DFT results

monoclinic Cu2 K3 Rb1 Sb2 (Pm); DFT-PBEsol (remark: without LO-TO splitting); highest zone-center phonon frequency 247 cm⁻¹
CaLaInSn (F-43m); PET-OMat-S (machine-learned potential) (remark: without LO-TO splitting); highest zone-center phonon frequency 152 cm⁻¹
trigonal Hf1 Mo3 S5 Te3 (P3m1); r²SCAN+D3(BJ) (remark: without LO-TO splitting); highest zone-center phonon frequency 438 cm⁻¹
tetragonal Al1 Mg1 Zr2 (P4/mmm); EAM (force field) (remark: without LO-TO splitting); highest zone-center phonon frequency 292 cm⁻¹
delta′-niobium nitride (P6$_{3}$/mmc), -1.6% uniaxial strain parallel to [0001]; DFT-r2SCAN (remark: without LO-TO splitting); highest zone-center phonon frequency 681 cm⁻¹
Y2In2AlN5 (R-3m); HISS (remark: without LO-TO splitting); highest zone-center phonon frequency 693 cm⁻¹
tetragonal ordered Hf$_{0.5}$Ti$_{0.5}$Mo (P4/mmm); DFT-PBEsol (remark: without LO-TO splitting); highest zone-center phonon frequency 256 cm⁻¹
CsKAgSb (P21/m), -3.6% biaxial strain in the (001) plane, other dimensions held; DFT-HSE06 (remark: without LO-TO splitting); highest zone-center phonon frequency 198 cm⁻¹
InGa5Bi6 (P3m1), at 4 GPa; DFT-r2SCAN (remark: without LO-TO splitting); highest zone-center phonon frequency 203 cm⁻¹
cubic antiperovskite Ca$_{3}$GeO (Pm$\bar{3}$m), +1.5% uniaxial strain parallel to [001]; PET-OMat-S (machine-learned potential) (remark: without LO-TO splitting); highest zone-center phonon frequency 329 cm⁻¹
trigonal Ca1 F6 Li1 Y1 (P3); DFT-PBEsol (remark: without LO-TO splitting); highest zone-center phonon frequency 435 cm⁻¹
tetragonal Ge1 Mg1 S4 Zn1 (I$\bar{4}$), -1.2% uniaxial strain parallel to [110]; DFT-PBEsol (remark: without LO-TO splitting); highest zone-center phonon frequency 386 cm⁻¹
ilmenite-type magnesium metagermanate, +0.5% uniaxial strain parallel to [0001]; DFT-r2SCAN (remark: without LO-TO splitting); highest zone-center phonon frequency 710 cm⁻¹ [experiment: unstrained MgGeO3 (R-3): highest zone-centre phonon 722 cm⁻¹ (powder, Raman and infrared spectroscopy)]
orpiment (arsenic(III) sulfide); r²SCAN+D3(BJ) (remark: without LO-TO splitting); highest zone-center phonon frequency 401 cm⁻¹
rhombohedral Cd1 Hg3 Se3 Te1 (R3m); DFT-r2SCAN (remark: without LO-TO splitting); highest zone-center phonon frequency 171 cm⁻¹
hexagonal S1 Ti2 (P6$_{3}$/mmc); DFT-r2SCAN (remark: without LO-TO splitting); highest zone-center phonon frequency 358 cm⁻¹
orthorhombic F1 H2 K3 (Immm); DFT-HSE06 (remark: without LO-TO splitting); highest zone-center phonon frequency 698 cm⁻¹
monoclinic Hg2 S1 Se1 Te1 Zn1 (P2$_{1}$); Stillinger-Weber (force field) (remark: without LO-TO splitting); highest zone-center phonon frequency 401 cm⁻¹
orthorhombic Nb1 Ni2 V3 (Fmm2), same cell size and shape as Ta$_{3}$NbNi$_{2}$; PET-OMat-S (machine-learned potential) (remark: without LO-TO splitting); highest zone-center phonon frequency 303 cm⁻¹
B4P2AsSb (P3m1); DFT-r2SCAN (remark: without LO-TO splitting); highest zone-center phonon frequency 781 cm⁻¹
tetragonal Al1 Ga1 In2 Sb4 (I$\bar{4}$2m); DFT-PBEsol (remark: without LO-TO splitting); highest zone-center phonon frequency 288 cm⁻¹
tetragonal Co1 Ni1 Pt4 (P4/mmm), uniaxial ε_[100] = +2.25%, ε$_{⊥}$ = 0; MACE-MPA-0 (machine-learned potential) (remark: without LO-TO splitting); highest zone-center phonon frequency 217 cm⁻¹
tetragonal Cu1 Ni1 Te1 (P4/nmm); DFT-HSE06 (remark: without LO-TO splitting); highest zone-center phonon frequency 207 cm⁻¹
orthorhombic Mn1 Nb1 Ta1 (Imma); PET-OMat-S (machine-learned potential) (remark: without LO-TO splitting); highest zone-center phonon frequency 365 cm⁻¹